* HfScIr2 (#225): CHGNet 0.3.0 (machine-learned potential) atomic volume 17.4 Å3/atom
* Ag8CuSn3 (#156), at 0.5 GPa: rVV10 atomic volume 20.2 Å3/atom
* Y3Pd2In3 (P-62m), -0.8% biaxial strain in the (0001) plane: PET-MAD-S 1.6 (machine-learned potential) atomic volume 23.3 Å3/atom
* Cd6S5Se (#160): DFT (PBEsol) atomic volume 25.4 Å3/atom
* double perovskite Cs2NaYBr6, +1.6% biaxial strain in the (001) plane: DFT (PBEsol) atomic volume 36.2 Å3/atom; vs expt.: unstrained Cs2NaYBr6 (Fm-3m): volume = 36.12 Å³/atom (diffraction)
* PF3 (#186), at 4 GPa: r²SCAN+D3(BJ) atomic volume 12.9 Å3/atom
* Mo3VSe3Te5 (#156): rev-vdW-DF2 atomic volume 23.4 Å3/atom
* Al7P6Sb (Cm), at 0.5 GPa: DFT (PBEsol) atomic volume 21.4 Å3/atom